Calculated properties

Cl6Cs2CuMn [#139], neutral V_Cs, periodic cell with 30 atoms by r2SCAN+rVV10 -> calculated largest energy gap near the Fermi level 1.202 eV, calculated gap between the highest occupied and lowest unoccupied levels 0.000 eV
Ca4In8O15N [P1] by PBE0 (remark: doubtful) -> calculated largest energy gap near the Fermi level 2.697 eV
sodium hexafluorostannate [#162], Cl_F, 1 of 36 replaced by DFT-HSE06 -> calculated largest energy gap near the Fermi level 5.963 eV, calculated gap between the highest occupied and lowest unoccupied levels 5.963 eV
Cd2HgMgTe4 [#6], neutral Mg_i, periodic cell with 32 atoms by HLE17 -> calculated largest energy gap near the Fermi level 0.937 eV, calculated gap between the highest occupied and lowest unoccupied levels 0.937 eV
zinc diarsenide [#14], Ga_Zn (site 1 of 2), 1 of 16 replaced by DFT-HSE06 -> calculated largest energy gap near the Fermi level 0.882 eV, calculated gap between the highest occupied and lowest unoccupied levels 0.000 eV [experimental value: undoped ZnAs2 (P21/c): band gap = 1.05 eV (a direct gap, at an unstated temperature, from exciton absorption spectra)]
magnesium aluminum oxide [#63], In_Al, 1 of 12 replaced by DFT (LDA) -> calculated largest energy gap near the Fermi level 4.443 eV, calculated gap between the highest occupied and lowest unoccupied levels 4.443 eV
FHNiO [#160] by DD-PBE0 -> calculated largest energy gap near the Fermi level 6.127 eV, calculated gap between the highest occupied and lowest unoccupied levels 6.127 eV, largest atomic spin magnetic moment 1.746 Bohr magnetons
CuK2Rb3Sb2 [#166], Ca_Rb (next to 3 Cu, 4 K, 4 Rb and 3 Sb), 1 of 12 replaced by DFT (LDA) -> calculated largest energy gap near the Fermi level 0.458 eV, calculated gap between the highest occupied and lowest unoccupied levels 0.000 eV
InGa2AlSe4 [P3m1] by B3PW91 -> calculated largest energy gap near the Fermi level 1.963 eV, calculated gap between the highest occupied and lowest unoccupied levels 1.963 eV
chalcopyrite AgGaS2 [I-42d], W substituting for Ga, 1 in 10 by GW (G₀W₀@r2SCAN) -> calculated largest energy gap near the Fermi level 1.395 eV, calculated gap between the highest occupied and lowest unoccupied levels 0.308 eV [experimental value: undoped AgGaS2 (I-42d): band gap = 2.73 eV (direct)]
zinc-blende BeS [F-43m], Br substituting for S, 12.5% Br by DFT-PBEsol -> calculated largest energy gap near the Fermi level 1.954 eV, calculated gap between the highest occupied and lowest unoccupied levels 0.000 eV [experimental value: undoped BeS (F-43m): band gap = 5.5 eV]
Ge2LuO7Y [#5], H_O (site 3 of 4), 1 of 21 replaced by PBE0 -> calculated largest energy gap near the Fermi level 3.228 eV, calculated gap between the highest occupied and lowest unoccupied levels 1.905 eV, total magnetic moment per cell 1 Bohr magnetons, largest atomic spin magnetic moment 0.094 Bohr magnetons
Sb2Se2Te [#166] by DFT-r2SCAN -> calculated largest energy gap near the Fermi level 0.492 eV, calculated gap between the highest occupied and lowest unoccupied levels 0.492 eV
O7Sn2Sr3 [#63] by HLE16 -> calculated largest energy gap near the Fermi level 2.765 eV, calculated gap between the highest occupied and lowest unoccupied levels 2.765 eV
Sr2AlNbO6 [Fm-3m], Lu substituting for Sr, 1 in 8 by DFT-HSE06 -> calculated largest energy gap near the Fermi level 4.301 eV, calculated gap between the highest occupied and lowest unoccupied levels 0.000 eV, largest atomic spin magnetic moment 0.266 Bohr magnetons
As5B6Sb [#6], neutral V_B (site 5 of 6), periodic cell with 48 atoms by DFT-HSE06 -> calculated largest energy gap near the Fermi level 0.698 eV, calculated gap between the highest occupied and lowest unoccupied levels 0.000 eV
GaAl2P2Sb [I-4m2] by DFT (LDA) -> calculated largest energy gap near the Fermi level 0.962 eV, calculated gap between the highest occupied and lowest unoccupied levels 0.962 eV
Al3GaInSb5 [#160] by DFT-HSE06 -> calculated largest energy gap near the Fermi level 0.842 eV, calculated gap between the highest occupied and lowest unoccupied levels 0.842 eV
AlAsGa3P3 [#25], Zn_Al, 1 of 4 replaced by DFT-HSE06 -> calculated largest energy gap near the Fermi level 1.853 eV, calculated gap between the highest occupied and lowest unoccupied levels 0.000 eV
CuF11NaZr2 [#2] by HISS (remark: doubtful) -> calculated largest energy gap near the Fermi level 6.551 eV
delafossite LaCuO2 [R-3m], Eu substituting for La, 25% Eu by DFT-HSE06 (remark: doubtful) -> calculated largest energy gap near the Fermi level 2.313 eV
In2Ga2P3As [P1] by DFT-PBEsol -> calculated largest energy gap near the Fermi level 0.400 eV, calculated gap between the highest occupied and lowest unoccupied levels 0.400 eV
ordered PbS0.75Se0.25 [#166] by rVV10 -> calculated largest energy gap near the Fermi level 0.327 eV, calculated gap between the highest occupied and lowest unoccupied levels 0.327 eV
Cs3PS3 [#160], neutral Li_i, periodic cell with 56 atoms by r2SCANh -> calculated largest energy gap near the Fermi level 1.820 eV, calculated gap between the highest occupied and lowest unoccupied levels 1.820 eV, total magnetic moment per cell 1 Bohr magnetons, largest atomic spin magnetic moment 0.316 Bohr magnetons
I6Mn2Pb [#12], neutral Pb_I (next to 1 Mn and 2 Pb), periodic cell with 36 atoms by BEEF-vdW (remark: doubtful) -> calculated largest energy gap near the Fermi level 0.486 eV
Hf2NbO8Sc [#82] by DSH -> calculated largest energy gap near the Fermi level 5.731 eV, calculated gap between the highest occupied and lowest unoccupied levels 5.731 eV
Cd5S2Te4Zn [#1] by DFT-HSE06 -> calculated largest energy gap near the Fermi level 1.378 eV, calculated gap between the highest occupied and lowest unoccupied levels 1.378 eV
InPS2Se2 [#1], Y_In, 1 of 6 replaced by DFT-HSE06 -> calculated largest energy gap near the Fermi level 2.842 eV, calculated gap between the highest occupied and lowest unoccupied levels 2.842 eV
Al2As4Ba2Mg [#12], neutral V_As (3-fold site), periodic cell with 36 atoms by DFT-PBEsol -> calculated largest energy gap near the Fermi level 0.210 eV, calculated gap between the highest occupied and lowest unoccupied levels 0.000 eV
ordered In0.25Ga0.75Se [#44] by EV93 -> calculated largest energy gap near the Fermi level 1.259 eV, calculated gap between the highest occupied and lowest unoccupied levels 1.259 eV
Ge2Si3Sn [#6], Pb_Si (site 5 of 6), 1 of 12 replaced by DFT-HSE06 -> calculated largest energy gap near the Fermi level 0.548 eV, calculated gap between the highest occupied and lowest unoccupied levels 0.548 eV
Cd8S3Se3Te2 [Pm] by MS-B86bl -> calculated largest energy gap near the Fermi level 0.720 eV, calculated gap between the highest occupied and lowest unoccupied levels 0.720 eV